crystal	symmetry	case	functional	result	measured
HfZr2PbO8	I-42m	at 10 GPa	LDA	calculated smallest direct gap 2.339 eV	-
zirconium orthogermanate	I41md	using the ZrPbO4 cell parameters	HSE06	calculated smallest direct gap 2.575 eV	-
NbTe2H	R3m	-	r2SCAN+D3(BJ)	calculated smallest direct gap 1.672 eV	-
barium calcium selenide BaCaSe2	P63/mmc	using the BaCaS2 cell parameters	WC	calculated smallest direct gap 2.126 eV	-
stannite copper cadmium germanium selenide	I-42m	uniaxial strain ∥ [100]: -0.8%	HSE12s	calculated smallest direct gap 1.173 eV; ΔE vs. the undeformed cell 0.208 meV/atom; axial stress under uniaxial loading (tensile positive) -0.343 GPa	unstrained Cu2CdGeSe4 (α, stannite type, I-42m): band gap 1.2 eV
CuAu-ordered CuAlSe2	P-4m2	-0.8% uniaxial strain along [110]	rVV10	calculated smallest direct gap 0.759 eV	unstrained CuAlSe2 (I-42d): band gap 2.5 eV (optical absorption and thermoreflectance)
CaZr2TeO8	Cmmm	-	HISS	calculated smallest direct gap 5.571 eV	-
In2PAs	P3m1	-	HSE06	calculated smallest direct gap 0.603 eV	-
Sr2AuAs	R-3m	-	TPSS	calculated smallest direct gap 0.475 eV	-
titanium platinum nickel germanide Ti2PtNiGe2	R3m	-	TASK	calculated smallest direct gap 1.454 eV	-
cesium tantalum nitride CsTaN2	Fd-3m	using the CsVN2 cell parameters	LDA	calculated smallest direct gap 2.763 eV	-
zinc blende magnesium selenide	-	+1.5% equibiaxial strain in (001)	r2SCAN+D3(BJ)	calculated smallest direct gap 3.305 eV	unstrained MgSe (zinc blende, F-43m): band gap 4.05 eV (300 K)
LiTlSSe	I212121	-	r2SCAN+D3(BJ)-ATM+SOC	calculated smallest direct gap 1.292 eV	-
CuPS3	P42/mnm	uniaxial strain ∥ [001]: +3.6%	HSE06	calculated smallest direct gap 2.379 eV	unstrained CuPS3 (P42/mnm): band gap 2.2 eV (298 K, UV-vis diffuse reflectance)
Be2SnGeP4	I-4	-1% equibiaxial strain in (001)	TASK	calculated smallest direct gap 1.701 eV	-
Al4PAs2Sb	P-42m	-	mBJ	calculated smallest direct gap 1.315 eV	-
In4S2Te3Se	P1	-1% equibiaxial strain in (010)	PBEsol	calculated smallest direct gap 0.812 eV	-
CdSnSiO5	C2/c	under 4 GPa	r2SCAN	calculated smallest direct gap 3.309 eV	-
AgZnAsS4	I-4	-	AM05	calculated smallest direct gap 1.599 eV	-
LaFBr2	P63/mmc	-1.5% uniaxial strain along [11-20]	HSE06+D3	calculated smallest direct gap 5.111 eV; ΔE vs. the undeformed cell 1.498 meV/atom; axial stress under uniaxial loading (tensile positive) -1.121 GPa	-
monoclinic hafnium dioxide	-	[100], [010] shear strain component = +4.5%	PBEsol	calculated smallest direct gap 4.037 eV	unstrained HfO2 (monoclinic, P21/c): smallest direct gap 5.61 eV (powder, 300 K, diffuse reflectance)
calcium zirconium selenide Ca6ZrSe8	Fm-3m	-1.2% equibiaxial strain in (111)	HISS	calculated smallest direct gap 2.865 eV	-
mercury platinum chloride HgPtCl6	C2/m	uniaxial strain ∥ [001]: +3%	LDA	calculated smallest direct gap 1.319 eV	-
Al4AsSb3	P3m1	uniaxial strain ∥ [0001]: +3%	PBEsol	calculated smallest direct gap 0.226 eV	-
LiScI4	P2/m	-	HISS+SOC	calculated smallest direct gap 2.683 eV	-
barium tin oxide Ba3Sn2O7	Cmmm	-	r2SCAN+rVV10	calculated smallest direct gap 2.698 eV	-
MgZn3Se4	Pm	-	HSE06	calculated smallest direct gap 2.574 eV; hole effective mass (harmonic mean over directions) 0.364 m₀; shear modulus (VRH average) 24.47 GPa; Young's modulus E in the Hill approximation 64.37 GPa; VRH Poisson's ratio 0.315; longitudinal acoustic velocity (polycrystalline average) 4.420 km s⁻¹	-
silicon(IV) sulfide	Pnnm	-	r2SCAN50	calculated smallest direct gap 4.237 eV	-
mercury zinc selenide HgZnSe2	P3m1	-	HSE06	calculated smallest direct gap 0.612 eV	-
mercury lead sulfide HgPbS2	P-4m2	-	PBE0+SOC	calculated smallest direct gap 2.200 eV	-
h-BN	P63/mmc	-2.4% biaxial strain in the (0001) plane	MN15	calculated smallest direct gap 7.744 eV	BN (hexagonal (layered), P63/mmc): smallest direct gap 6.42 eV (film, 300 K, photocurrent excitation spectroscopy)
chalcopyrite zinc silicon diarsenide	I-42d	-	DD-r2SCANH	calculated smallest direct gap 1.775 eV	smallest direct gap 2.12 eV (chalcopyrite, 300 K, A transition, pseudodirect material)